Formula & Symmetry & System & Theory & Remark & Result & expt. \\
\hline
Ti4VAl2C3 & R3m & N-for-C substitution (N_C) (site 2 of 3), site fraction 1/12 & r2SCAN & - & substitution energy E_sub -2.16 eV & - \\
SrBiO3 & R-3 & (11-20) face, 6.1-Å-thick slab & PBEsol & - & ionization potential 5.28 eV & - \\
Ta2MoCo9 & P-3m1 & (0001) face, 12.4-Å-thick slab & EAM (force field) & - & E_surf 2.16 J m⁻² & - \\
Ag2HgSI2 & Cmc21 & - & sX-LDA & - & computed Eg^dir 2.148 eV & - \\
HfPd4Al3 & R-3m & - & r2SCAN & - & atomic volume 15.3 A^3/atom & - \\
TaGa2Al & - & (100)-cut slab, ~11 Å slab cut parallel to {110} of the tetragonal parent structure, with Sn occupying the outermost Al sites & N12 & - & DOS near EF (about ±0.2 eV) 0.422 states/eV per atom & - \\
La2AgCu4Ge3 & P-4m2 & neutral Ge vacancy (5-fold site), 30-atom cell, from the pure elements & HSE06 & doubtful: it includes the strain energy of another functional's geometry & defect formation energy 1.58 eV & - \\
OsAl & Pm-3m & (110) surface, 8.5 Å film & PBEsol & - & E_surf 2.68 J m⁻² & - \\
CaRu2As2 & I4/mmm & Ge substituting for As, 1 in 10 & mBEEF & - & DOS near EF (about ±0.4 eV) 0.345 states/eV per atom & - \\
Au2Zn2Al & Cmc21 & (010) face, 13.7-Å-thick slab & r2SCAN & - & work function 4.42 eV & - \\
CuInSeS & Cc & - & r2SCAN & - & atomic volume 22.8 A^3/atom & - \\
La2AgCu & Pmn21 & (010) face, 15.0-Å-thick slab & r2SCAN & - & work function 2.39 eV & - \\
marrite (AgPbAsS3) & - & - & r2SCAN+rVV10 & - & heat of formation -0.41 eV atom⁻¹ & - \\
CaAgCu4 & F-43m & Hf-for-Ca substitution (Hf_Ca), site fraction 1/4 & r2SCAN & - & substitution energy E_sub -0.07 eV & - \\
Y6Bi2Sb3Te & C2/m & neutral Y interstitial (Y_i), pure-element reservoirs, 36-atom supercell & PBEsol & - & defect formation energy 3.92 eV & - \\
α-tin(II) oxide & P4/nmm & Te-for-Sn substitution (Te_Sn), site fraction 1/16 & HSE06 & - & DOS near EF (about ±0.4 eV) 0.026 states/eV per atom & - \\
FrNbF6 & R-3 & (11-20) face, 4.1-Å-thick slab & HSE06 & - & computed bandgap 7.63 eV & - \\
V3Mo & Fm-3m & (110) face, 6.4-Å-thick slab & PBEsol & - & DOS near EF (about ±0.2 eV) 1.380 states/eV per atom & - \\
Zr2TiSi2 & P4/mbm & - & rSCAN & - & DOS near EF (about ±0.4 eV) 0.819 states/eV per atom & - \\
Hf3Ti7Ga3Sb3 & P-62m & - & r2SCAN & - & unit cell dimension a 7.964 angstrom; cell parameter along the c axis 5.349 angstrom & - \\
Ti2Ni2CuAl5 & P4/mbm & (100) face, 17.4-Å-thick slab & HSE12 & - & work function 4.45 eV & - \\
HfTaNb4N6 & P-6m2 & - & PBEsol & - & heat of formation -1.38 eV atom⁻¹ & - \\
BiGaO3 & Pmc21 & (010) face, 5.9-Å-thick slab & PBEsol & - & E_surf 1.02 J m⁻² & - \\
Tl2HgSnTe4 & I-42m & - & r2SCAN0 & - & atomic volume 33.4 A^3/atom & volume 31.54 Å³/atom (175 K, diffraction) \\